Calculated properties

Crystal & Space group & Functional & Calculated minimum direct energy gap [eV] & experimental value \\
\hline
tetragonal SnSi$_3$ & P-4m2, no. 115 & revM11 & 4.933 & - \\
rhombohedral NaSbTe$_2$ & R3m, no. 160 & HSE03 & 1.347 & NaSbTe2 (alloy, Fm-3m): band gap = 0.47 eV \\